Calculated properties

tetragonal AlMo [No. 123]; PBEsol+DMFT; largest long-lived d-shell local moment in the paramagnetic state 0.124 Bohr magnetons; maximum short-time (τ = 0) d-shell moment 1.730 Bohr magnetons; quasiparticle mass enhancement 1.123
Ba4TeSI2 [P2/m]; PET-OMat-S (machine-learned potential); wavenumber of the lowest-lying optical phonon at the Brillouin zone centre (negative if imaginary) 42.71 cm^-1
orthorhombic Ga<sub>2</sub>BP<sub>3</sub> [No. 36], +0.75% uniaxial strain along [010]; DFT (PBEsol); E(ε) − E(0) 0.569 meV atom⁻¹; tension-positive uniaxial stress 1.450 GPa
rhombohedral ZrScP<sub>2</sub> [No. 166]; MACE-MPA-0 (machine-learned potential); average volume per atom 18 Å³ per atom
MnSiO3 [Pmma]; TASK (remark: not the ground state); calculated E<sub>g</sub> 2.7 eV
cubic AlIrBe<sub>4</sub> [No. 216]; SevenNet-0+D3(BJ) (machine-learned potential); average volume per atom 9 Å³ per atom
cubic Pd<sub>4</sub>CdSc [No. 216], on the lattice of ScCdNi4; optB88-vdW; density of electronic states g(E) within roughly 0.2 eV on either side of the Fermi level 0.297 states/eV per atom
orthorhombic ordered ScNi<sub>4</sub>Al<sub>0.5</sub>In<sub>0.5</sub> [No. 71]; HSE06 hybrid DFT; average volume per atom 14 Å³ per atom
LaGa2Sb [P4/mmm]; DFT (PBEsol); C<sub>33</sub> 99.78 GPa; C<sub>44</sub> 46.27 GPa; Poisson's ratio (Hill) 0.241; v<sub>L</sub> (polycrystal) 4.072 km s⁻¹; transverse acoustic velocity v<sub>T</sub> in polycrystalline form 2.378 km s⁻¹; Debye characteristic temperature from elastic data 275.6 K
beta-Si<sub>3</sub>N<sub>4</sub>, +2% uniaxial strain along [0001]; DFT (PBEsol); wavenumber of the lowest-lying optical phonon at the Brillouin zone centre (negative if imaginary) 169.8 cm^-1; mean κ<sub>lat</sub> (T = 300 K) 155.1 W/m·K; κ<sub>L</sub> perpendicular to c at room temperature 105.5 W/m·K; lattice thermal conductivity κ<sub>L</sub> along c at room temperature 254.4 W/m·K; lattice thermal conductivity (κ<sub>xx</sub> + κ<sub>yy</sub> + κ<sub>zz</sub>)/3 at room temperature with one isotope per element 161.9 W/m·K [measured: unstrained Si3N4 (P63/m): thermal conductivity 29 W/(m K) (ceramic, hot-pressed sintered body), thermal conductivity 69 W/(m K) (in the basal plane, 300 K); unstrained Si3N4 (β, P63/m): thermal conductivity 180 W/(m K) (along c, individual grain in sintered ceramic, thermoreflectance microscopy)]
VRuCoSi3 [R3m], at 12 GPa; r2SCAN meta-GGA; a-axis lattice constant 3.753 angstrom; unit cell dimension c 19.48 angstrom; mass per unit volume 6.187 g/cm^3; mean nearest-neighbor separation 2.281 angstrom; minimum first-shell distance around Si 2.207 angstrom; first-shell Si bond distance (max.) 2.692 angstrom
monoclinic SnPb<sub>2</sub>MgS<sub>4</sub> [No. 10], -1.2% uniaxial strain along [100]; SCAN; E(ε) − E(0) 0.680 meV atom⁻¹; tension-positive uniaxial stress -0.767 GPa